compound & space group & system & theory & remark & computed E_gap [eV] & measured \\
\hline
Tl3TaO4 & Imm2 & - & HSE06 & - & 3.5 & - \\
CaY2ZrO6 & P21 & - & HSE06 & - & 6.3 & - \\
Y2NiAuAl6 & P4mm & - & r²SCAN & - & 0.0 & - \\
B-type thulium sesquioxide & - & - & r²SCAN & 4f levels left out & 4.8 & Tm2O3 (Ia-3): band gap = 5.4 eV (optical edge) \\
Er2MgSe4 spinel & - & - & PBE & 4f levels left out & 1.4 & - \\
B2 FeRh & Pm-3m & - & r²SCAN & - & 0.0 & - \\
ScAlN2 & R-3m & - & r²SCANh & - & 1.9 & - \\
BaTe2O6 & Cmcm & - & PBE & - & 1.8 & - \\
Sc2Co4BeSi & R-3m & - & PBE & - & 0.0 & - \\
Fr3Ra2SbBr4 & R-3m & - & HSE06 & - & 1.9 & - \\
CoV2O6 (cobalt(II) metavanadate) & C2/c & - & r²SCAN+U & - & 2.4 & - \\
LaLuSe3 & Cmcm & - & HSE06 & - & 1.2 & - \\
LaTeI & Pmmn & - & HSE06 & - & 2.6 & - \\
TiNF (titanium nitride fluoride) & Pmmn & - & HSE06 & - & 1.7 & - \\
Rb2CdO2 & Pbcn & - & DD-r²SCANH with spin-orbit coupling & - & 4.0 & - \\
HfF4 (hafnium fluoride) & I4/mmm & - & HSE06 & - & 7.5 & - \\
PuB2C2 & P4/mbm & - & r²SCAN & - & 0.0 & - \\
K3SnSb3 & Cm & - & r²SCAN+rVV10 & - & 0.1 & - \\
ThTe3 & Cmcm & - & rev-vdW-DF2 & - & 0.0 & - \\
CsTl4I5 & R-3m & - & PBE & - & 2.4 & - \\
Ra2MgCl6 & Fm-3m & - & HSE06 & - & 6.0 & - \\
Ba2ZnBi2 & Pmmn & - & r²SCAN & - & 0.0 & - \\
Lu2Co3Ir & P63/mmc & no spin & r²SCAN & - & 0.0 & - \\
PbLuAgF6 & P-62c & - & PBE0 & - & 6.3 & - \\
Zr3O5Te & Pmmn & - & HSE06 & - & 1.4 & - \\
TlF (thallium monofluoride) & P63/mmc & - & r²SCANh & - & 3.0 & - \\
Tl3VSe2S2 & Fmm2 & - & HSE06 & - & 2.0 & - \\
Cs2AsBrCl4 & Cm & - & HSE06 & - & 3.9 & - \\
KLiMnTe2 & I-4m2 & - & HSE06 & - & 2.7 & - \\
K2PdBr4Cl2 & I4/mmm & - & r²SCAN+rVV10 & - & 0.5 & - \\
Sr3MgSiP4 & C2 & - & HSE06 & - & 2.1 & - \\
Ba2CoO3 & P4/nmm & - & r²SCAN & - & 0.6 & - \\